LDA (VWN) predicts that GaSb (P2/m) (in the GaBi lattice) has a theoretical band gap of 0.0 eV. In the lab, unstrained GaSb (sphalerite, F-43m) shows a band gap of 0.72 eV.

HSE06+D3(BJ) predicts that C6H2F4 (P21/c) has a theoretical band gap of 4.9 eV.

DFT-LDA gives K4NaLiB2P4 (Cm) (at 2 GPa) a theoretical band gap of 1.7 eV.

HSE predicts that SiC2N4 (Pn-3m) has a theoretical band gap of 5.6 eV.

GGA-PBEsol predicts that Ti4IrNi3 (R-3m) (biaxially strained by +1.6% in the (0001) plane) has a theoretical band gap of 0.0 eV.

r²SCAN+SOC gives WAg (Pm-3m) (pressure: 6 GPa) a theoretical band gap of 0.0 eV.

WC gives ZnY2GeN4 (I-42m) a theoretical band gap of 0.6 eV.

r²SCAN0 gives AlIn3Se4 (P1) a theoretical band gap of 2.5 eV.

DFT-LDA gives Ag3AlS4 (Fmm2) a theoretical band gap of 0.0 eV.

evGW@r²SCAN predicts that LiSr2AuO4 (P4/mmm) has a theoretical band gap of 3.4 eV.

AM05 gives MgMn2Hg2Te5 (Cm) (ferromagnetic) a theoretical band gap of 0.5 eV.

HSE predicts that ZrFeOs2B2 (Cmmm) (120° spiral magnetic order) has a theoretical band gap of 0.0 eV.

rev-vdW-DF2 gives NbW2Mo8 (C2/m) (biaxially strained by +2.4% in the (001) plane) a theoretical band gap of 0.0 eV.

HSE06+D3 gives TiW2O8 (P-3m1) (in the ZrW2O8 lattice) a theoretical band gap of 3.8 eV.

HISS gives CoPtNi2Si4 (Fmm2) (ordered, space group I4mm, 100% unlike pairs) a theoretical band gap of 0.0 eV.

r²SCAN predicts that CaYAg2Ga4 (Amm2) ([100] axis strained uniaxially by -4.5%) has a theoretical band gap of 0.0 eV.

HSE06+D3 predicts that GaBrI2 (P-1) (pressure: 4 GPa) has a theoretical band gap of 2.4 eV.

TASK gives chalcopyrite-type CuPN2 (biaxially strained by -0.8% in the (100) plane) a theoretical band gap of 2.4 eV.

mBEEF gives NiCu (Pm-3m) a theoretical band gap of 0.0 eV.

LMBJ gives K3AlP2 (C2/c) a theoretical band gap of 2.3 eV.

HSE predicts that WP (I41md) has a theoretical band gap of 0.0 eV. Experimentally, WP (Pnma) has a band gap of 0 eV (a metal, no gap).

GGA-PBEsol predicts that Ca4SbBr5 (C2/m) has a theoretical band gap of 1.2 eV.

rVV10 predicts that ordered MoSe0.5Te0.25S1.25 (Cm) (in the Zr4Se2TeS5 lattice) has a theoretical band gap of 0.0 eV.

GGA-PBEsol predicts that Hf11Ru (Immm) (in the Nb11Ru lattice) has a theoretical band gap of 0.0 eV.

TPSS predicts that NbW2Al5 (P4/mmm) has a theoretical band gap of 0.0 eV.

r²SCAN predicts that Hf4PtPd (P4/mmm) (biaxially strained by -0.75% in the (001) plane) has a theoretical band gap of 0.0 eV.

HISS+SOC predicts that ZrNiSi3 (Cmmm) (pressure: 12 GPa) has a theoretical band gap of 0.0 eV.

TASK gives RbTiPO5 (Pna21) (at 5 GPa) a theoretical band gap of 4.1 eV. In experiments on RbTiPO5 (Pna21) at ambient pressure, the optical gap is 3.22 eV (along c, polarized transmission).

PBE0+SOC predicts that C4H4TlI3N2 (P-1) (+1.5% strain along the [010] axis, no transverse cell relaxation) has a theoretical band gap of 3.4 eV.

HSE predicts that Mo3AlC2 (P63/mmc) has a theoretical band gap of 0.0 eV.

vdW-DF-C09 gives FePSe4 (C2/m) a theoretical band gap of 0.0 eV.

GW (G0W0@PBE) gives SrGa2O4 (Pnma) (on the lattice of CaGa2O4) a theoretical band gap of 5.2 eV. Experimentally, unstrained SrGa2O4 (phase not stated) has an optical gap of 4.7 eV (optical absorption).